[GW (G0W0 from PBE)] layered LiCoO2, +1.5% uniaxial strain along [0001]: calculated minimum direct band gap = 1.916 eV
[HSE03+SOC] zinc-blende Si0.5Ge0.5: calculated minimum direct band gap = 2.366 eV
[PBEsol] Ge5Si9 (R3m), +0.5% biaxial strain in the (10-10) plane: calculated minimum direct band gap = 0.813 eV
[LDA] In2GaAl3As6 (Cm): calculated minimum direct band gap = 0.317 eV
[mBJ] SrS (Fm-3m, cubic), on the lattice of SrSe: calculated minimum direct band gap = 4.205 eV [measured: unstrained SrS (NaCl structure, Fm-3m): smallest direct gap 4.83 eV (2 K, at X)]
[GW (G0W0 from PBE)] Al2AsSb (P3m1): calculated minimum direct band gap = 0.964 eV
[B3LYP] TiO2 (P6222), -2% biaxial strain in the (10-10) plane: calculated minimum direct band gap = 5.301 eV [measured: unstrained TiO2 (anatase, I41/amd): smallest direct gap 3.5 eV]
[HSE06@PBE] ordered GeS0.5Se0.5 (Pmn21, orthorhombic), +1.6% biaxial strain in the (010) plane: calculated minimum direct band gap = 1.612 eV [measured: unstrained GeS0.5Se0.5 (alloy, Pnma): smallest direct gap 1.38 eV (polarised absorption and photoreflectance)]